Computed values

Crystal, Space group, Case, expt., Method, Remark, Result
Ti2TaW3, Cmmm, -, -, HSE06, -, computed band gap 0.00 eV
AgCuHgGeSe4, I-4, biaxially strained by -1% in the (100) plane, -, WC, -, computed band gap 0.00 eV
Sc2ZrGaC, P4/mmm, in the Sc2TiGaC lattice, -, HISS, -, lowest optical-branch frequency at the BZ center (negative for an imaginary mode) 147.4 cm⁻¹
MgIr3, Imm2, biaxially strained by -0.75% in the (001) plane, -, HSEsol, -, computed band gap 0.00 eV
Nb2N2SO, P-1, -, -, HSE06, -, computed band gap 1.06 eV
TaAu5, C2/m, -, -, MS1, -, volume per atom 17.0 A^3/atom
Pd2Cl5F3, Cm, -, -, r2SCAN, without LO-TO splitting, highest-frequency Γ mode without LO–TO splitting 623 cm⁻¹
PtNi5, P4/mmm, -, -, r2SCAN, -, computed band gap 0.00 eV
HfNb2N, P4/nmm, "(001) biaxial strain, ε∥ = +3%, ε⊥ = 0", -, r2SCAN, -, ⟨dNN⟩ 2.341 Å; distance from nitrogen to the closest atom in its first coordination shell 2.169 Å; maximum first-shell N–neighbour separation r_max 2.387 Å
V5Mo, P-3m1, biaxially strained by +1.2% in the (0001) plane, -, LDA, -, density of electronic states g(E) within roughly 0.2 eV on either side of the Fermi level 1.418 states/eV per atom
Hf2ZrIn9, Fmmm, -, -, PBEsol, -, bulk elastic modulus 89 GPa
MgO (magnesium oxide), P63/m, -, "MgO (Fm-3m): volume = 9.35 Å³/atom (300 K, diffraction)", PET-OMAD-S (machine-learned potential), -, volume per atom 14.4 A^3/atom
Ge3Pb3C2, R3m, -, -, HSE06, -, ΔEf 0.62 eV/atom
As2O3, P31c, at 7.5 GPa, "As2O3 (P21/c) at ambient pressure: volume = 16.25 Å³/atom (100 K, diffraction)", MACE-MPA-0 (machine-learned potential), -, volume per atom 13.2 A^3/atom
VMo, Pm-3m, -, -, HSE12s, -, density of electronic states g(E) within roughly 0.2 eV on either side of the Fermi level 0.524 states/eV per atom; average vF 8.338 10⁵ m/s
MgSc2SiO6, R-3, -, -, HSE06+BSE, -, electron–hole binding energy of the lowest direct excitonic state 1.003 eV; lowest dipole-allowed exciton energy 5.588 eV; refractive index at 589 nm including excitonic effects 2.026
PtZn2Si, P63/mmc, -, -, PET-OMat-S (machine-learned potential), -, volume per atom 15.5 A^3/atom
LaFeAl4Ge2, R-3m, -, -, r2SCAN, -, ΔEf -0.31 eV/atom
Ba2V2O7 (barium pyrovanadate), C2/m, -, -, r2SCAN, doubtful, me* 2.61 m₀
YZnPO, P4/nmm, -, -, r2SCAN, -, unit-cell edge length a 3.882 Å; c lattice constant 8.669 Å; density ρ 5.115 g/cc; ⟨dNN⟩ 2.344 Å
SnPbGe4S2Te4, Cm, biaxially strained by -1.5% in the (001) plane, -, PBEsol, without LO-TO splitting, highest-frequency Γ mode without LO–TO splitting 208 cm⁻¹
AuAsTe4, C2/m, uniaxial strain ∥ [100]: -1.5%, -, r2SCAN, -, volume per atom 26.9 A^3/atom
MgCdZn2O4, I-42m, -, -, r²SCAN+rVV10, doubtful: it includes the strain energy of another functional's geometry, ΔEf -1.83 eV/atom
ZrS3 (zirconium trisulfide), P21/m, uniaxial strain ∥ [100]: -1%, -, r²SCAN+D3(BJ), -, volume per atom 20.7 A^3/atom